{"compound": "RbIBr2", "space_group": "#166", "method": "HSE06 hybrid DFT", "formation energy [eV per atom]": -1.06}
{"compound": "Mg2CdHgZnS5", "space_group": "#8", "method": "r2SCAN meta-GGA", "formation energy [eV per atom]": -1.07}
{"compound": "γ′-TiNi3", "method": "DFT (PBEsol)", "formation energy [eV per atom]": -0.50, "measured": "TiNi3 (P63/mmc): formation enthalpy -169 kJ/mol (by direct synthesis calorimetry)"}
{"compound": "Sn4Te5", "space_group": "I4/m", "method": "HSE06 hybrid DFT", "formation energy [eV per atom]": -0.19}
{"compound": "Ir2B", "space_group": "#58", "method": "r2SCAN meta-GGA", "formation energy [eV per atom]": -0.07}
{"compound": "Co3Cu", "space_group": "#123", "method": "MS2", "formation energy [eV per atom]": -0.04}
{"compound": "In3Al3P5Bi", "space_group": "P3m1", "method": "MS-B86bl", "formation energy [eV per atom]": -0.28}
{"compound": "PdSnSe4", "space_group": "C2/m", "method": "DFT-LDA", "formation energy [eV per atom]": -0.34}
{"compound": "Ca3SiO", "space_group": "Imma", "method": "r²SCAN+rVV10", "remark": "doubtful: it includes the strain energy of another functional's geometry", "formation energy [eV per atom]": -1.67}
{"compound": "Hg2AtBr3", "space_group": "#8", "method": "PET-MAD-S 1.6+D3(BJ) (machine-learned potential)", "formation energy [eV per atom]": -0.65}
{"compound": "Ta2W2Ag", "space_group": "#139", "method": "HSE06 hybrid DFT", "formation energy [eV per atom]": 0.25}
{"compound": "InGaAs2", "space_group": "Pmc21", "method": "DFT (PBEsol)", "formation energy [eV per atom]": -0.23}
{"compound": "CaHf2Ir2", "space_group": "I4/mmm", "method": "DFT-LDA", "formation energy [eV per atom]": -0.75}
{"compound": "In4BAs3Sb2", "space_group": "#160", "method": "r2SCAN meta-GGA", "formation energy [eV per atom]": 0.02}
{"compound": "I8BrCl3", "space_group": "#1", "method": "PBEsol+D3(BJ)", "remark": "doubtful: it includes the strain energy of another functional's geometry", "formation energy [eV per atom]": -0.54}
{"compound": "La3Al2", "space_group": "#71", "method": "DFT (PBEsol)", "formation energy [eV per atom]": -0.31}
{"compound": "Mg4TaO5", "space_group": "#87", "method": "r2SCAN meta-GGA", "formation energy [eV per atom]": -2.34}
{"compound": "WSe3", "space_group": "#204", "method": "GAM", "formation energy [eV per atom]": 0.31}
{"compound": "Al3GaInN5", "space_group": "Imm2", "method": "r2SCAN meta-GGA", "formation energy [eV per atom]": -0.75}
{"compound": "Y2RuZn", "space_group": "P4/mmm", "method": "revTPSS", "formation energy [eV per atom]": -0.34}
{"compound": "Zr3CoNi2Ga3", "space_group": "#189", "method": "BEEF-vdW", "formation energy [eV per atom]": -0.59}
{"compound": "Sn2HfGeN4", "space_group": "Cm", "method": "DFT (PBEsol)", "formation energy [eV per atom]": -0.40}
{"compound": "In4GaSb5", "space_group": "#160", "method": "revTPSS", "remark": "doubtful: it includes the strain energy of another functional's geometry", "formation energy [eV per atom]": -0.03}
{"compound": "CsAlC2S6", "space_group": "#148", "method": "SevenNet-0 (machine-learned potential)", "formation energy [eV per atom]": -0.28}
{"compound": "Ag2SiO3", "space_group": "#14", "method": "DFT-LDA", "remark": "doubtful: it includes the strain energy of another functional's geometry", "formation energy [eV per atom]": -1.52}
{"compound": "Pd3AuInSn", "space_group": "P3m1", "method": "SevenNet-l3i5 (machine-learned potential)", "formation energy [eV per atom]": -0.45}
{"compound": "Fr2RbBiH5F", "space_group": "#107", "method": "PET-MAD-S 1.6 (machine-learned potential)", "formation energy [eV per atom]": -0.49}
{"compound": "Al5P3Sb2", "space_group": "I-4m2", "method": "DFT-LDA", "remark": "doubtful: it includes the strain energy of another functional's geometry", "formation energy [eV per atom]": -0.36}
{"compound": "Rb3AgMg4Sb4", "space_group": "#107", "method": "r2SCAN meta-GGA", "formation energy [eV per atom]": -0.56}
{"compound": "SrGa2", "space_group": "#141", "method": "r²SCAN+D3(BJ)", "remark": "doubtful: it includes the strain energy of another functional's geometry", "formation energy [eV per atom]": -0.57}
{"compound": "Hf3S2Se3Te", "space_group": "#156", "method": "HSE06 hybrid DFT", "remark": "doubtful: it includes the strain energy of another functional's geometry", "formation energy [eV per atom]": -1.49}
{"compound": "FrPtClF5", "space_group": "#8", "method": "r²SCAN-L", "formation energy [eV per atom]": -1.67}